DFT results

According to r²SCAN, the (010) surface of Zr2Ti2NbN5 in Immm (8.8 Å film) has a workfunction of 2.40 eV.
At the GGA-PBEsol level, a (112̄0)-oriented HfNbCN surface in R3m (4.8 Å slab) shows a workfunction of 3.45 eV.
At the GGA-PBEsol level, a (100)-oriented NiAgCu₂ surface in I4̄m2 (3.7 Å slab) shows a workfunction of 4.73 eV.
At the GGA-PBE level, a (100)-oriented D022 VNi₃ surface in I4/mmm (5.2 Å slab) shows a workfunction of 4.53 eV.
According to GGA-PBE, a (110)-oriented Fe₂Co surface in Cmme (4.6 Å slab) has a workfunction of 4.33 eV.
At the GGA-PBE level, the (001) surface of Al in Fm-3m (10.1 Å film) shows a workfunction of 4.31 eV. In the lab, it shows a work function of 4.41 eV (fcc, (001) face).
At the GGA-PBEsol level, a (010)-oriented FeB-type TiSi surface (5.4 Å slab) shows a workfunction of 4.16 eV.
According to GGA-PBE, a (110)-oriented CoCuAl₂ surface in Cmme (8.5 Å slab) has a workfunction of 4.66 eV.
According to LDA, a (111)-oriented fluorite-type NiSi₂ surface (18.7 Å slab) has a workfunction of 4.62 eV. Experimentally, NiSi2 (Fm-3m) has a work function of 5.03 eV.
At the GGA-PBEsol level, the (010) surface of CoNiCu in Imm2 (3.5 Å film) shows a workfunction of 4.92 eV.
At the GGA-PBEsol level, the (100) surface of MoFeGa in I4mm (4.3 Å film) (remark: doubtful) shows a workfunction of 4.19 eV.
At the GGA-PBE level, a (110)-oriented Nb₄PBr surface in P4mm (4.8 Å slab) shows a workfunction of 4.11 eV.
According to WC, a (111)-oriented fluorite-type PtSn₂ surface (11.2 Å slab) has a workfunction of 4.06 eV.
At the r²SCAN level, a (11-20) film of HfZr (about 8 Å thick, with Mg for the outermost Hf) shows a workfunction of 3.31 eV.
According to GGA-PBE, a (001)-oriented TaNb₂CN₂ surface in Immm (9.5 Å slab) has a workfunction of 3.38 eV.
At the rev-vdW-DF2 level, a (100)-oriented ZrPtSi₂ surface in Pmn2₁ (6.1 Å slab) shows a workfunction of 4.57 eV.
According to LDA, a (101)-oriented CuBi₂ surface in I4/mcm (8.8 Å slab) has a workfunction of 4.32 eV.
At the PW91 level, the (010) surface of InSe in Pnnm (22.2 Å film) shows a workfunction of 4.44 eV. Experiment gives InSe (R3m) a work function of 4.5 eV ((001) face, XPS secondary-electron cutoff).
At the GGA-PBEsol level, the (10-10) surface of ZrOs2 in P63/mmc (13.4 Å film) shows a workfunction of 4.02 eV.
At the GGA-PBE level, the (001) surface of ZrAs2 in Pnma (13.5 Å film) shows a workfunction of 4.17 eV.
At the GGA-PBEsol level, a (001)-oriented ZrPtSi surface in Pnma (3.8 Å slab) shows a workfunction of 3.65 eV.
At the GGA-PBEsol level, a (112̄0)-oriented Hf₂Zr₂CN₃ surface in R3m (4.8 Å slab) shows a workfunction of 3.40 eV.
At the GGA-PBE level, a (100)-oriented D022 NbAl₃ surface (3.8 Å slab) shows a workfunction of 3.81 eV.
At the PBE+D3(BJ) level, a sheet of HfZrS₂Te₂ in Pm (number of layers: 1) (remark: doubtful) shows a workfunction of 4.76 eV.